First-principles data

formula	space group	case	theory	remark	mean atomic volume [Å³/atom]	experiment
Mn2FeB2	Cmmm	-	DFT (PBEsol)	-	9	-
ordered K0.2Na0.8Cl	R-3m	-	r2SCAN meta-GGA	-	24	-
W3MoS4O4	Pm	[100] axis strained uniaxially by -1%	rVV10	-	15	-
Ca2SF2	P-3m1	-	r2SCAN+D4	-	17	-
Zr3AgZn2	P4/mmm	+0.8% biaxial strain in the (001) plane	DFT (PBEsol)	-	18	-
chromium diboride	P6_3/mmc	-	HSE06 hybrid DFT	-	8	CrB2 (P6/mmm): volume 7.82 Å³/atom (diffraction)
Y6AlGaN2	Fm-3m	-	DFT-LDA	-	20	-
ordered Si0.5Sn0.5	P-6m2	-	WC	-	27	-
Cd4HgZnSe6	P3m1	-	Stillinger-Weber (force field)	-	27	-
YPdAuAg	F222	-	r2SCAN meta-GGA	doubtful: it relaxed to a cell whose proportions differ from the given one's by over 8%	19	-
inverse Heusler Fe2CoSi	-	biaxial ε_∥ = -0.75%, (001) plane	DFT (PBEsol)	-	11	-
V3RuN	Pm-3m	-	GAM	-	12	-
SO3	P21/c	+0.75% biaxial strain in the (001) plane	HSE06+D3(BJ)	-	13	unstrained SO3 (P21/c): volume 13.78 Å³/atom (diffraction)
Y5InN6	P2/m	+1.6% biaxial strain in the (010) plane	r2SCAN meta-GGA	-	15	-
cubic BaF2	Fm-3m	-2% biaxial strain in the (001) plane	DFT (PBEsol)	-	19	unstrained BaF2 (Fm-3m): volume 19.86 Å³/atom (diffraction)
aluminum arsenide	P4_2/mnm	-	DFT-LDA	-	24	AlAs (F-43m): volume 22.67 Å³/atom (diffraction)
Ni2AgIn3	Cmmm	-	optB88-vdW	-	19	-
SnGe7C4	P3m1	+1% uniaxial strain along [11-20]	GFN1-xTB (tight binding)	doubtful: the cells may differ in a second way, such as a distortion that only some of them made, so their differences needn't come from the stated change	17	-
AgIn2AsS2	I-4m2	-	r2SCAN meta-GGA	-	26	-
VTa5Pt2	P-4m2	-	MACE-MPA-0 (machine-learned potential)	-	17	-
K3H2F	I4/mmm	-	vdW-DF-cx	-	21	-
AlBiSbInO6	R3	at 2 GPa	PET-OMat-S (machine-learned potential)	-	13	-
InAl2P3	P3m1	-	DFT (PBEsol)	-	22	-
SrLaNi2Sb2	P-3m1	-	DFT (PBEsol)	-	24	-